DFT results

Task: estimate the PBEsol0 result for ordered In0.75Al0.25As0.5Sb0.5 (P3m1).
Answer: calculated Eg^dir 0.441 eV

Q: What does DD-r2SCANH give for C10H8N2Te2 (P21/c)?
A: The calculated Eg^dir is 4.163 eV.

Q: What does HSE give for Na4GaCl5 (C2/m) ((001) in-plane biaxial strain of +2%)?
A: The calculated Eg^dir is 4.928 eV, the elastic strain energy is 2.114 meV per atom and the mean biaxial stress (tension positive) is 0.839 GPa.

Task: estimate the GW (G₀W₀@PBEsol) result for Sn4Se3SC4N4F4 (Pm) (+1.5% biaxial strain in the (001) plane, other dimensions held).
Answer: calculated Eg^dir 4.284 eV

Q: What does HSE06+D3(BJ) give for C8H7IO2Ru (P-1)?
A: The calculated Eg^dir is 3.448 eV.

Q: What does M11 give for HgZn5S5Se (P3m1) (under uniaxial strain of -0.8% in the [0001] direction)?
A: The calculated Eg^dir is 6.701 eV and the median ħω of optical transitions is 12.04 eV.

Task: estimate the HSE result for CaGa2AsPO7 (R3).
Answer: calculated Eg^dir 4.949 eV

Q: What does r2SCAN50 give for AuNCO (Pm)?
A: The calculated Eg^dir is 3.908 eV and the median ħω of optical transitions is 7.746 eV.

Task: estimate the evGW@r2SCAN result for AuSbS2 (Pnma).
Answer: calculated Eg^dir 1.267 eV and median ħω of optical transitions 3.755 eV

Task: estimate the GW (G₀W₀@HSE06) result for ordered Ga0.5In0.5P0.5As0.5 (Pmm2) (pressure: 0.5 GPa).
Answer: calculated Eg^dir 1.398 eV

Task: estimate the HSEsol result for Li9NO3 (Pm-3m).
Answer: calculated Eg^dir 4.368 eV and median ħω of optical transitions 9.593 eV

Q: What does evGW0@r2SCAN give for PdSeBr (C2/m) (same cell size and shape as PdSBr)?
A: The calculated Eg^dir is 2.031 eV.

Task: estimate the GW (G₀W₀@PBE) result for HBr phase III (Cmc21) ((001) in-plane biaxial strain of +1.2%).
Answer: calculated Eg^dir 7.217 eV

Task: estimate the DD-RSH-CAM result for PbH3BrClF (Pnma) (at 2 GPa).
Answer: calculated Eg^dir 5.237 eV

Q: What does HSE give for SnSe2 (R-3m)?
A: The calculated Eg^dir is 1.481 eV.
Experiment gives SnSe2 (P-3m1) a smallest direct gap of 1.62 eV (optical measurement).

Q: What does HSE give for ordered PbHf0.5Ti0.5O3 (P4/mmm)?
A: The calculated Eg^dir is 2.852 eV and the median ħω of optical transitions is 7.188 eV.

Q: What does B3LYP give for Cs4Li3AgTi2Te8 (C2)?
A: The calculated Eg^dir is 2.664 eV.

Q: What does DSH give for CaPbF6 (R-3)?
A: The calculated Eg^dir is 7.359 eV.

Task: estimate the HSE result for In2Al5P3As4 (R3m) (pressure: 2 GPa).
Answer: calculated Eg^dir 1.965 eV

Task: estimate the revPBE0 result for Sr2HfO4 (I4/mmm) (at 15 GPa).
Answer: calculated Eg^dir 6.236 eV

Q: What does PBE0 give for C20H18 (C2) (pressure: 3 GPa)?
A: The calculated Eg^dir is 4.717 eV.

Q: What does HSE06+D3(BJ) give for C6H22F4N2Sn (P-1)?
A: The calculated Eg^dir is 6.540 eV.

Task: estimate the GW (G₀W₀@r2SCAN) result for HRhS2 (Pmn21).
Answer: calculated Eg^dir 1.252 eV and median ħω of optical transitions 3.388 eV

Q: What does mTASK give for Ta2O5 (C2/m) (-2.4% uniaxial strain along [100])?
A: The calculated Eg^dir is 4.483 eV.
In the lab, unstrained Ta2O5 (Amm2) shows a band gap of 4.0 eV (powder, diffuse reflectance).